DFT results

With DFT-PBE, we obtain for CoFeGeV (F-43m) a volume of 11.8 Å³ per atom.

Calculations on N4NbW2Zr (Pmm2) with PET-OMat-S (machine-learned potential) yield a volume of 10.8 Å³ per atom.

With revPBE, we obtain for AuPd (R-3m) ((0001) in-plane biaxial strain of +1.5%) a volume of 17.3 Å³ per atom.

Calculations on CdPb2Sn3Te6 (P4/mmm) ([110] axis strained uniaxially by +0.5%) with DFT-PBEsol yield a volume of 31.2 Å³ per atom.

With DFT-PBE, we obtain for MoRh3Zr2 (R-3m) ((0001) in-plane biaxial strain of +1.5%) a volume of 17.4 Å³ per atom.

Calculations on CaCo2P2 (I4/mmm) with MACE-MPA-0 (machine-learned potential) yield a volume of 14.0 Å³ per atom.

With MACE-MPA-0 (machine-learned potential), we obtain for Cd5SeTe4 (R3m) a volume of 35.5 Å³ per atom.

With SevenNet-l3i5+D3(BJ) (machine-learned potential), we obtain for Br3Cs2I3Sn2 (Cmmm) ([100] axis strained uniaxially by -0.5%) a volume of 42.5 Å³ per atom.

Calculations on CuF6MnNa2 (P4mm) with PBE+U yield a volume of 14.0 Å³ per atom.

Calculations on β-silicon nitride (under 1.5 GPa pressure) with PET-OMAD-S (machine-learned potential) yield a volume of 10.4 Å³ per atom. In the lab, Si3N4 (P63/m) at ambient pressure shows a volume of 10.39 Å³/atom (150 K, diffraction).

With MACE-MPA-0 (machine-learned potential), we obtain for CrLa2NiO6 (R-3) a volume of 12.1 Å³ per atom.

Calculations on PdSiW (Pnma) ((001) in-plane biaxial strain of -1%) with DFT-PBE yield a volume of 14.6 Å³ per atom.

Calculations on HfTa4C5 (tetratantalum hafnium pentacarbide) (C2/m) with PET-MAD-S 1.6 (machine-learned potential) yield a volume of 11.3 Å³ per atom.

With DFT (LDA), we obtain for Cl2MoP2Re (P-6m2) (under 3 GPa pressure) a volume of 15.5 Å³ per atom.

Calculations on TiGeO4 (F-43m) (at 4.5 GPa) with MACE-MPA-0+D3(BJ) (machine-learned potential) yield a volume of 22.0 Å³ per atom.

Calculations on AlAs4In3 (P-43m) with DFT-PBEsol yield a volume of 26.6 Å³ per atom.